1. TiCu2Ga (F-43m): SevenNet-0 (machine-learned potential) VRH shear modulus G 6.87 GPa, VRH Young's modulus 20.26 GPa, elastic constant C<sub>11</sub> 134.8 GPa, elastic constant C<sub>12</sub> 132.1 GPa, elastic constant C<sub>44</sub> 16.99 GPa, ν (Hill average) 0.475
2. AsC<sub>2</sub>Hf<sub>4</sub>In (P-6m2, #187): DFT-PBEsol (remark: without LO-TO splitting) highest-frequency Γ mode without LO–TO splitting 587 cm⁻¹
3. Pt<sub>2</sub>SSe<sub>2</sub>Te (P3m1, #156): optB88-vdW cell volume per atom 22.4 Å^3/atom
4. YInO3 (Pnma), -1.6% biaxial strain in the (010) plane: DFT-HSE06 calculated E<sub>gap</sub> 4.36 eV [expt.: unstrained YInO3 (P63cm): band gap 3.8 eV (powder, diffuse reflectance edge)]